Calculated properties

Nb₂TaBa₄LiO₁₂ [I4/mmm], keeping the LiSr₄TaNb₂O₁₂ lattice; GW (G0W0 from r2SCAN); calculated E_gap 4.10 eV
TaRbP₂O₈ [C2/m]; HSE (remark: doubtful); hole conductivity effective mass (directional harmonic mean) 3.535 mₑ
Co₂RuTa [P4/mmm], uniaxial strain ε = +1.2% along [100]; r²SCAN; lowest ω_opt(Γ) (< 0 if imaginary) 143.5 cm^-1
CoZrLiSi [F4̄3m], keeping the LiZrIrSi lattice; r²SCAN; bulk modulus B 87 GPa
C₂₂H₁₄N₂ [P2₁/c], at 4 GPa; r2SCAN+rVV10; calculated E_gap 2.11 eV
Ag₂O₃ [Fdd2], +2% isotropic strain within the (100) plane; GGA-PBEsol; CBM effective mass 0.90 mₑ
B2 LaAg; PET-MAD-S 1.6 (machine-learned potential); cell volume per atom 27.3 A^3/atom; vs observed: volume = 26.58 Å³/atom (diffraction)
AsS₂ [C2/m], uniaxial strain ε = +1% along [010]; optPBE-vdW; CBM effective mass 0.58 mₑ
Sc2Ru6B [Fm-3m]; LAK; D(E) averaged from about 0.2 eV below to about 0.2 eV above E_F 1.172 states/eV per atom
Cd₄HgS₂Te₃ [R3m]; Stillinger-Weber (force field); Hill shear modulus 23.01 GPa; E_Hill 59.44 GPa; elastic stiffness constant C11 77.99 GPa; elastic stiffness constant C12 31.37 GPa; elastic stiffness constant C13 30.55 GPa; elastic stiffness constant C33 88.05 GPa
NiSrO₃ [P6₃mc]; HSE; cell volume per atom 12.1 A^3/atom
Ga₇P₃As₄ [R3m]; r²SCAN; CBM effective mass 0.18 mₑ
Ta₂TiNb₂C₅ [R3m], at 8 GPa; GGA-PBEsol; D(E) averaged from about 0.2 eV below to about 0.2 eV above E_F 0.299 states/eV per atom
Al₃Ga₃InAs₇ [R3m]; PET-OMAD-S (machine-learned potential); Hill shear modulus 33.83 GPa; E_Hill 86.11 GPa; elastic stiffness constant C11 114.5 GPa; elastic stiffness constant C12 40.74 GPa; elastic stiffness constant C13 32.84 GPa; elastic stiffness constant C33 126.0 GPa
RuAuCd2In2 [P4/mmm]; HSE; calculated E_gap 0.00 eV
CrO [P4₂/mmc], -1.6% isotropic strain within the (001) plane; WC; net magnetization 0.00 Bohr magnetons per atom
Cr₅Ta₄Ti [P4/mmm]; PET-OMat-S (machine-learned potential); heat of formation 0.00 eV atom⁻¹
Al₅Ni₂Co₂W [R3m]; PBEsol+DMFT; largest local d moment surviving at long times in the paramagnet 0.274 μB; max. instantaneous d moment 1.352 μB; ratio of the quasiparticle effective mass to the band mass 1.276
V₃HfO₆ [R3̄], -1.6% isotropic strain within the (0001) plane; r²SCAN; E(ε) − E(0) 5.808 meV atom⁻¹; average in-plane stress (σ_xx + σ_yy)/2 (tensile > 0) -4.643 GPa
GaNiRu₂Hf₄ [R3̄m]; r²SCAN (remark: doubtful); cell volume per atom 17.0 A^3/atom
AlNi₄Ca₄ [C2/m], +0.75% isotropic strain within the (010) plane; HSE; D(E) averaged from about 0.2 eV below to about 0.2 eV above E_F 0.378 states/eV per atom; E(ε) − E(0) 0.728 meV atom⁻¹; average in-plane stress (σ_xx + σ_yy)/2 (tensile > 0) 0.730 GPa
rock-salt TaC [Fm3̄m]; GW (G0W0 from PBEsol); D(E) averaged from about 0.2 eV below to about 0.2 eV above E_F 0.292 states/eV per atom; ⟨v_F⟩ 10.36 10⁵ m/s
ScTeCl [Pmmn]; DFT-LDA (remark: doubtful: the gap is so narrow that the bands may be crossed or inverted); calculated lowest direct bandgap 0.391 eV
InFeHf₂ [P4/mmm]; HSE (remark: doubtful: it includes the strain energy of another functional's geometry); heat of formation -0.09 eV atom⁻¹
Si3GeC2 [Cmc21], +1% uniaxial strain along [100]; GLLB-SC; hole conductivity effective mass (directional harmonic mean) 0.730 mₑ
RbHSe [P21/m]; HSE; shear sound speed (polycrystalline) 1.222 km s⁻¹; Debye temperature (elastic) 130.8 K
Au₂Ni₈Fe [C2/m], keeping the FeNi₈Cu₂ lattice; GGA-PBEsol; D(E) averaged from about 0.4 eV below to about 0.4 eV above E_F 1.081 states/eV per atom; spin polarization P close to the Fermi level -46.94 %; maximum spin magnetic moment on a single atom 2.650 μB
UCd2O5 [C2/c], +3% biaxial strain in the (001) plane, other dimensions held; HISS+SOC (remark: doubtful); CBM effective mass 9.16 mₑ
Cs3RbO2 [P-4m2]; r2SCAN+rVV10; CBM effective mass 0.37 mₑ
Hf₃S₂Se₂Te₂ [P3m1], +3.6% [11̄00]/[0001] shear strain; HSE06+D3(BJ); calculated E_gap 0.00 eV
urea (CH₄N₂O) [P4̄2₁m], at 6 GPa; QSGW; calculated lowest direct bandgap 8.905 eV; vs observed: CH4N2O (P-421m) at ambient pressure: optical gap = 6.18 eV (optical data)
Ta₂Lu₃N₅O₂ [I4/mmm]; GGA-PBEsol (remark: doubtful: the gap is so narrow that the bands may be inverted); hole conductivity effective mass (directional harmonic mean) 0.826 mₑ